MoNbW4 [#156] by HISS (remark: doubtful) -> density of electronic states g(E) within roughly 0.2 eV on either side of the Fermi level 0.297 states/eV per atom
inverse spinel ferrosoferric oxide by PBEsol+SOC (remark: doubtful: the run may have ended in a false, metastable or unconverged electronic or spin state) -> net magnetization 1.83 μB per atom; vs experiment: saturation moment per atom = 0.586 μB (inverse spinel, low temperature)
L12 Pd3V, +2.25% axial strain along [111] at fixed cross-section by LAK (remark: not the ground state) -> net magnetization 0.41 μB per atom
CaOS3Sb2 [#8] by HSE06 -> calculated minimum direct band gap 2.260 eV, mh* (harmonic average over directions) 1.260 m0
BiCl6Li [#149] by PBEsol (remark: doubtful) -> mh* (harmonic average over directions) 1.950 m0
LiAgGa2Se4 [I-4] by r²SCAN -> E_f -0.80 eV/atom
beta-GaSe [P63/mmc], -1.5% uniaxial strain along [1-100] by CAM-B3LYP -> calculated energy gap 4.46 eV; vs experiment: unstrained GaSe (P63/mmc): band gap = 1.98 eV (295 K, optical absorption)
Cd2Hg2S5Zn [#44] by PBEsol -> B0 64 GPa
Sc2Se [#164] by HSE06 -> calculated energy gap 0.00 eV
AuCsHgTe2 [#67] by HSE06 -> lowest Γ-point phonon frequency excluding acoustic modes (imaginary reported as negative) 23.77 cm^-1
CaCdGa3 [#22] by SCAN -> density of electronic states g(E) within roughly 0.4 eV on either side of the Fermi level 0.226 states/eV per atom
ZrNbSe4 [P2/m] by rVV10 -> average volume per atom 24.2 Å³ per atom
Ca2HfZrSbP3 [Pm], -0.5% biaxial strain in the (001) plane by r²SCAN -> density of electronic states g(E) within roughly 0.2 eV on either side of the Fermi level 0.142 states/eV per atom, strain energy per atom 0.500 meV atom⁻¹, avg. in-plane stress (+ = tension) -0.711 GPa
double perovskite cesium sodium indium chloride by r²SCAN -> static dielectric constant ε0 7.2
ordered Ta0.5Nb0.5Au5 [#12] by PBEsol -> density of electronic states g(E) within roughly 0.4 eV on either side of the Fermi level 0.711 states/eV per atom, polycrystalline shear modulus in the Voigt-Reuss-Hill approximation 34.50 GPa, Young's modulus (Voigt–Reuss–Hill average) 97.35 GPa, largest normal-mode wavenumber at the simulation cell's Brillouin-zone center 171.4 cm^-1, energy of mixing ΔE_mix (reference states: NbAu5 and TaAu5, both in space group Cmmm) -0.808 meV atom⁻¹, ν_VRH 0.411
GeO8Zr3 [#121], biaxially strained by -2% in the (110) plane by r²SCAN+D3(BJ)-ATM -> ε∞ (isotropic average) 4.789, polarization-averaged long-wavelength refractive index 2.188
Cu3LaLuSc [#139] by HISS -> density of electronic states g(E) within roughly 0.4 eV on either side of the Fermi level 0.608 states/eV per atom
BaCu2O3 [Cmmm] by LDA (remark: without LO-TO splitting) -> highest-frequency Γ mode without LO–TO splitting 638 cm^-1
Cd2CsP2Rb [#99], biaxially strained by -0.8% in the (001) plane by PBEsol0+SOC -> lowest Γ-point phonon frequency excluding acoustic modes (imaginary reported as negative) 64.05 cm^-1
InMgRh2 [#123] by PBEsol -> density of electronic states g(E) within roughly 0.2 eV on either side of the Fermi level 0.329 states/eV per atom, mean Fermi speed 6.351 10⁵ m/s, polycrystalline shear modulus in the Voigt-Reuss-Hill approximation 79.10 GPa, Young's modulus (Voigt–Reuss–Hill average) 201.6 GPa, elastic constant C11 226.9 GPa, elastic constant C12 112.0 GPa
Cs2Se4TlV [#121] by PBEsol (remark: without LO-TO splitting) -> highest-frequency Γ mode without LO–TO splitting 381 cm^-1
Ga4NP2As [Cm] by BEEF-vdW -> average volume per atom 19.1 Å³ per atom
IrTi2 [#139] by WC -> density of electronic states g(E) within roughly 0.2 eV on either side of the Fermi level 0.436 states/eV per atom, mean Fermi speed 4.406 10⁵ m/s
AlKTe2 [#122] by r²SCAN -> crystal density 3.668 g/cc, mean nearest-neighbor separation 2.843 Å, unit-cell edge length a 7.851 Å, length of lattice vector c 9.438 Å, average distance from the Te site to its 2 nearest neighbors 2.625 Å
PdTi2V3 [#166] by MACE-MPA-0 (machine-learned potential) -> E_f -0.10 eV/atom
C2LaNY2 [#164] by MACE-MPA-0 (machine-learned potential) -> B0 104 GPa
GeW [#198] by SevenNet-l3i5 (machine-learned potential) -> lowest Γ-point phonon frequency excluding acoustic modes (imaginary reported as negative) 49.84 cm^-1
Zr3AlC [Pm-3m] by HSE06 -> lowest Γ-point phonon frequency excluding acoustic modes (imaginary reported as negative) 166.8 cm^-1
CdTe6Zn5 [#157] by r²SCAN -> ε∞ (isotropic average) 7.622, polarization-averaged long-wavelength refractive index 2.761
ordered Nb3Te0.5Se0.5 [#200] by PET-OMAD-S (machine-learned potential) -> polycrystalline shear modulus in the Voigt-Reuss-Hill approximation 84.52 GPa, Young's modulus (Voigt–Reuss–Hill average) 217.1 GPa, largest normal-mode wavenumber at the simulation cell's Brillouin-zone center 251.5 cm^-1, energy of mixing ΔE_mix (reference states: Nb3Te and Nb3Se, both in space group Pm-3n) 14.89 meV atom⁻¹, ν_VRH 0.284, longitudinal wave velocity of the polycrystalline aggregate 5.534 km/s
GaAl2NP2 [Imm2], at 6 GPa by r²SCAN -> calculated energy gap 0.85 eV
CaNSb [#11] by PET-OMAD-S (machine-learned potential) -> polycrystalline shear modulus in the Voigt-Reuss-Hill approximation 26.88 GPa, Young's modulus (Voigt–Reuss–Hill average) 69.04 GPa, ν_VRH 0.284, longitudinal wave velocity of the polycrystalline aggregate 4.293 km/s, transverse sound velocity vt of the polycrystalline aggregate 2.357 km/s, elastic-constant Debye temperature TD 287.6 K